First-principles data

Within HSEsol, IrCrTa₂ in P4/mmm (under an applied pressure of 8 GPa) is found to have a volume of 14.5 A^3/atom.

Within optB88-vdW, Sn₂Ge₃SiN₈ in R3m is found to have a calculated smallest valence-to-conduction band gap at the same k-point of 1.538 eV.

Within DFT-PBEsol, MgZnO2 in Pmn21 is found to have a formation energy from the elements of -2.04 eV per atom.

Sn₂Cd₂As₃Sb in C2 was studied in DFT-PBEsol, where its VRH shear modulus G equals 22.03 GPa, its VRH-averaged elastic modulus E equals 57.81 GPa, its polycrystalline Poisson's ratio ν (Hill average) equals 0.312, its longitudinal wave speed cL in a polycrystal equals 3.759 km/s, its speed of sound (shear waves, polycrystal) equals 1.965 km/s and its θD from the mean sound velocity equals 212.0 K.

Within HSEsol, MgZnSSe in R3m (-1.5% biaxial strain in the (10-10) plane) is found to have a calculated smallest valence-to-conduction band gap at the same k-point of 2.594 eV.

diplatinum silicide in P6̄2m was studied in DFT (r2SCAN), where its formation energy from the elements equals -0.65 eV per atom. Experimentally, Pt2Si (I4/mmm) has a formation enthalpy of -213 kJ/mol (298 K).

fluorite-type Sn₂Pt was studied in OFR2, where its volume equals 22.4 A^3/atom. In experiments on Sn2Pt (Fm-3m), the volume is 22.25 Å³/atom (diffraction).

NiCo₃AgNb in R3m (under biaxial strain of +1.5% in the (0001) plane) was studied in PBEsol+DMFT, where its maximum long-time d-shell magnetic moment in the paramagnetic phase equals 0.533 μB, its maximum equal-time d-shell moment equals 1.777 μB and its QP mass enhancement equals 1.851.

Within rVV10, SeO2 in P212121 is found to have a volume of 14.9 A^3/atom. Experiment gives SeO2 (P42/mbc) a volume of 14.75 Å³/atom (286 K, diffraction).

Within TPSSh, NbBiCa₂O₆ in C2/m is found to have a calculated smallest valence-to-conduction band gap at the same k-point of 2.846 eV.

Within MACE-MPA-0 (machine-learned potential), CrB-type zirconium monosilicide (under biaxial strain of +1% in the (010) plane) is found to have a wavenumber of the lowest-lying optical phonon at the Brillouin zone centre (negative if imaginary) of 123.9 1/cm.

Cr₂WTa in Fm3̄m was studied in DFT-PBEsol (remark: without LO-TO splitting), where its highest phonon wavenumber at q = 0 (without LO–TO splitting) equals 287 1/cm.

Within PET-MAD-S 1.6 (machine-learned potential), Cu₃YGe in P4mm (remark: without LO-TO splitting) is found to have a highest phonon wavenumber at q = 0 (without LO–TO splitting) of 257 1/cm.

GaGeSb in P3̄m1 was studied in hybrid DFT (HSE06), where its wavenumber of the lowest-lying optical phonon at the Brillouin zone centre (negative if imaginary) equals 44.85 1/cm.

Within SevenNet-0 (machine-learned potential), Sr₄SiGeO₈ in F222 is found to have an incompressibility of 80 GPa.

Cd₄ZnS₄Te in I4̄ was studied in mBEEF, where its electron effective mass equals 0.16 m_e.

Ru₆WNbSi₄ in I4/mmm (uniaxial [001] strain of -0.5%) was studied in hybrid DFT (HSE06), where its calculated energy gap equals 0.00 eV.

lanthanum iodide in Cmcm was studied in vdW-DF3-opt2, where its volume equals 38.6 A^3/atom.

Within r2SCAN+SOC, PdKNa₂Cl₅F in Cm is found to have a DOS within ~0.2 eV of EF of 0.238 states/eV per atom.

chalcopyrite CuBSe₂ in I4̄2d (under biaxial strain of -1.5% in the (100) plane) was studied in PET-OMat-S (machine-learned potential), where its volume equals 16.9 A^3/atom.

Within PET-OMAD-S+D3(BJ) (machine-learned potential), Al₈PAs₅Sb₂ in R3m is found to have a formation energy from the elements of -0.26 eV per atom.

RhCs₂F₅ in P4/mmm was studied in hybrid DFT (HSE06), where its volume equals 22.5 A^3/atom.

Within DFT-PBEsol, Li2CuBi in Cmcm is found to have a volume of 19.2 A^3/atom.

Within MACE-MPA-0 (machine-learned potential), Ru4NiPdAl4 in Amm2 is found to have a wavenumber of the lowest-lying optical phonon at the Brillouin zone centre (negative if imaginary) of 43.64 1/cm.

Within DFT-PBEsol, AlGa₄P₂As₃ in R3m (under biaxial strain of -3% in the (0001) plane) is found to have a wavenumber of the lowest-lying optical phonon at the Brillouin zone centre (negative if imaginary) of 43.74 1/cm.

Within LDA+U, Al₂Cd₂Se₃Te₂ in P3̄m1 is found to have an electron effective mass of 0.29 m_e.

Within DFT (LDA), LiS8 in P-1 is found to have a volume of 19.2 A^3/atom.

Within hybrid DFT (HSE06), In₃MgBa₂ in Cm (under an applied pressure of 0.5 GPa) is found to have a DOS within ~0.2 eV of EF of 0.413 states/eV per atom.

Within PET-MAD-S 1.6 (machine-learned potential), Ga₂Zn₂Pt₂Mg in R3̄m is found to have an incompressibility of 106 GPa.

WTi₅ in P4/mmm was studied in DFT (r2SCAN), where its ρ0λ along c equals 12.96 10⁻¹⁶ Ω m².

InNb₆Mo in Pm3̄ was studied in DFT (r2SCAN), where its λep equals 0.488 and its electron mean free path at 300 K equals 3.135 nm.

Within DFT (r2SCAN), Zn₃MgSeTe₃ in R3m is found to have a static k value of 9.5.